Computed values

compound & symmetry & system & functional & remark & result & observed \\
\hline
Bh CoPt(112̄0) & - & 5.4 Å thin film & DFT (LDA) & - & net magnetic moment μ 1.13 Bohr magnetons per atom & - \\
Ba₃Ac & P6₃/mmc & V(Ac)⁰ center, 24 atoms/cell & DFT-r2SCAN & - & average displacement of first-nearest-neighbor atoms away from the defect site -0.002 angstrom; largest displacement of a host atom 0.098 angstrom & - \\
SbAsNb₂O₈ & Pm & - & PBE+D3(BJ) & - & average volume per atom 15.1 Å^3/atom & - \\
ThOSe & P4/nmm & (100) surface, 6.0 Å film & DFT-HSE06 & - & calculated min. direct gap 2.851 eV & bulk ThOSe (P4/nmm): band gap = 1.65 eV (single crystal, single-crystal optical absorption) \\
InAuCuSb & P3m1 & - & PET-OMat-S (machine-learned potential) & without LO-TO splitting & highest optical phonon frequency at Γ 191 cm-1 & - \\
ilmenite-type LN & - & - & DFT-PBE & - & average volume per atom 11.5 Å^3/atom & volume = 11.26 Å³/atom (diffraction) \\
ordered Hf₀.₅Ti₀.₅O₂(100) & P4̄2₁m & 4.7 Å thin film & DFT (LDA) & - & EA 4.39 eV & - \\
ordered Ta₀.₅Nb₁.₅VC₃(100) & C2/m & 9.2 Å thin film & DFT (LDA) & - & mean density of states in a window of roughly ±0.2 eV centred on EF 0.461 states/eV per atom & - \\
AlSc2N3 & I4/mmm & (001) surface, 19.6 Å film & r2SCAN+rVV10 & doubtful: it includes the strain energy of another functional's geometry & surface energy γ 1.32 J/m2 & - \\
Sb₂SeTe₂ & Cm & - & PET-MAD-S 1.6+D3(BJ) (machine-learned potential) & - & minimum optical phonon frequency ω_min at the Γ point (imaginary modes negative) 34.12 cm-1 & - \\
2H-MoTe2 & P63/mmc & neutral Te-on-Mo antisite, 24-atom cell, Te-rich & DFT-PBE & doubtful: it includes the strain energy of another functional's geometry & E_f 2.74 eV & - \\
ordered Ge₀.₅Si₀.₅O₂ & P2₁ & - & DFT-PBE & - & calculated bandgap energy 4.60 eV & - \\
MnP-type zirconium monotelluride(001) & Pnma & 14.1 Å thin film & DFT (LDA) & doubtful: it includes the strain energy of another functional's geometry & surface energy γ 1.35 J/m2 & - \\
fluorite-type CoSi2 & Fm-3m & neutral Co interstitial, 24-atom cell, Co-rich & SevenNet-l3i5 (machine-learned potential) & - & E_f -0.15 eV & - \\
Sn2S3Te & Ima2 & - & DFT-PBEsol & - & mean density of states in a window of roughly ±0.4 eV centred on EF 0.202 states/eV per atom & - \\
Ta3NbP4 & C2 & - & MACE-MPA-0 (machine-learned potential) & - & average volume per atom 15.5 Å^3/atom & - \\